{"formula": "ordered PtS0.5Se0.5", "sg": "No. 115", "xc": "LDA", "mean atomic volume [Å³ per atom]": 19}
{"formula": "Ba3Mn2O8", "sg": "No. 166", "experimental value": "volume 15.53 Å³/atom (295 K, diffraction)", "xc": "HISS", "mean atomic volume [Å³ per atom]": 15}
{"formula": "VTaGe4", "sg": "No. 12", "case": "at 10 gigapascals", "xc": "optB88-vdW", "mean atomic volume [Å³ per atom]": 15}
{"formula": "Sc2C", "sg": "R-3m", "xc": "LDA", "mean atomic volume [Å³ per atom]": 17}
{"formula": "ordered Sn0.25Si0.75", "sg": "No. 8", "xc": "r²SCAN", "mean atomic volume [Å³ per atom]": 23}
{"formula": "BaCuSn3", "sg": "No. 107", "case": "(100) plane strained biaxially by +1%", "xc": "optB88-vdW", "mean atomic volume [Å³ per atom]": 28}
{"formula": "MgCdSi2P4", "sg": "No. 82", "case": "(001) plane strained biaxially by +2.4%", "xc": "HSE", "mean atomic volume [Å³ per atom]": 21}
{"formula": "Nb3Mo2WB6", "sg": "No. 5", "xc": "MACE-MPA-0 (machine-learned potential)", "mean atomic volume [Å³ per atom]": 11}
{"formula": "CsAlO2", "sg": "No. 141", "experimental value": "CsAlO2 (Fd-3m): volume 16.60 Å³/atom (diffraction)", "xc": "M06-SX", "mean atomic volume [Å³ per atom]": 17}
{"formula": "Cs3TlF4", "sg": "No. 160", "case": "(0001) plane strained biaxially by +2%", "xc": "GGA-PBEsol", "mean atomic volume [Å³ per atom]": 26}
{"formula": "PdSe", "sg": "No. 131", "experimental value": "PdSe (P42/mbc): volume 19.50 Å³/atom (153 K, diffraction)", "xc": "r²SCAN", "mean atomic volume [Å³ per atom]": 22}
{"formula": "V2Pd8NiRu", "sg": "No. 12", "case": "+1.6% uniaxial strain parallel to [010]", "xc": "r²SCAN", "mean atomic volume [Å³ per atom]": 14}
{"formula": "NbPt3", "sg": "No. 221", "experimental value": "NbPt3 (P21/m): volume 15.35 Å³/atom (diffraction)", "xc": "r2SCAN+D3(BJ)-ATM", "mean atomic volume [Å³ per atom]": 16}
{"formula": "Cs2CaTeS", "sg": "No. 46", "xc": "OFR2", "mean atomic volume [Å³ per atom]": 42}
{"formula": "CuAlSn2O6", "sg": "No. 146", "case": "at 8 gigapascals", "xc": "SOGGA", "mean atomic volume [Å³ per atom]": 10}
{"formula": "HfZr4TaN6", "sg": "No. 156", "xc": "r²SCAN", "mean atomic volume [Å³ per atom]": 12}
{"formula": "h-BN", "experimental value": "volume 9.04 Å³/atom (diffraction)", "xc": "rev-vdW-DF2", "mean atomic volume [Å³ per atom]": 9}
{"formula": "ZrHfNi2Ge4", "sg": "No. 99", "xc": "GGA-PBEsol", "mean atomic volume [Å³ per atom]": 16}
{"formula": "SrMgTe2", "sg": "R-3m", "xc": "GGA-PBEsol", "mean atomic volume [Å³ per atom]": 31}
{"formula": "SrGe4O9", "sg": "No. 5", "experimental value": "SrGe4O9 (P321): volume 12.60 Å³/atom (293 K, diffraction)", "xc": "MACE-MPA-0 (machine-learned potential)", "mean atomic volume [Å³ per atom]": 13}
{"formula": "Na2Zn2PAs", "sg": "No. 187", "xc": "PET-OMat-S (machine-learned potential)", "mean atomic volume [Å³ per atom]": 22}
{"formula": "fluorite-type LaH2", "experimental value": "volume 15.09 Å³/atom (diffraction)", "xc": "LAK", "mean atomic volume [Å³ per atom]": 16}
{"formula": "orthorhombic NiSi", "sg": "No. 62", "case": "+2% uniaxial strain parallel to [100]", "experimental value": "unstrained NiSi (Pnma): volume 12.10 Å³/atom (diffraction)", "xc": "HSE12", "mean atomic volume [Å³ per atom]": 12}
{"formula": "Ca2YSe3", "sg": "No. 12", "xc": "LDA", "mean atomic volume [Å³ per atom]": 23}
{"formula": "Nb2Ti2GeSi", "sg": "P4mm", "xc": "r2SCAN+SOC", "mean atomic volume [Å³ per atom]": 16}
{"formula": "Ru5Rh3", "sg": "No. 38", "xc": "BEEF-vdW", "mean atomic volume [Å³ per atom]": 14}
{"formula": "monoclinic NO2", "sg": "No. 14", "case": "at 6 gigapascals", "experimental value": "NO2 (P21/c) at ambient pressure: volume 13.54 Å³/atom (228 K, diffraction)", "xc": "rVV10", "mean atomic volume [Å³ per atom]": 10}
{"formula": "SnGePb", "sg": "No. 156", "xc": "PET-OMat-S (machine-learned potential)", "mean atomic volume [Å³ per atom]": 34}
{"formula": "Cu3Ga3SiSe8", "sg": "No. 81", "xc": "r2SCAN+SOC", "mean atomic volume [Å³ per atom]": 22}
{"formula": "Ag2O3", "sg": "No. 43", "experimental value": "volume 12.36 Å³/atom (diffraction)", "xc": "GGA-PBEsol", "mean atomic volume [Å³ per atom]": 12}
{"formula": "LaInGaSn", "sg": "No. 47", "xc": "GGA-PBEsol", "mean atomic volume [Å³ per atom]": 25}
{"formula": "BaBiO2I", "sg": "No. 107", "experimental value": "BaBiO2I (Cmcm): volume 24.69 Å³/atom (diffraction)", "xc": "r²SCAN", "mean atomic volume [Å³ per atom]": 25}